DFT results

With LDA, we obtain for ZnCd2STe2 (space group C222) an enthalpy of formation of -0.37 eV atom⁻¹.

Calculations on ordered MgS0.2Se0.8 (space group Immm) with PBEsol yield an enthalpy of formation of -1.30 eV atom⁻¹.

Calculations on Mg4La2Zn3Hg (space group Amm2) with PBEsol yield an enthalpy of formation of -0.26 eV atom⁻¹.

With LDA, we obtain for TiAl (space group P2_1/m) (remark: doubtful: it includes the strain energy of another functional's geometry) an enthalpy of formation of -0.37 eV atom⁻¹. Experiment gives TiAl (P4/mmm) a formation enthalpy of -73 kJ/mol, or -0.38 eV/atom.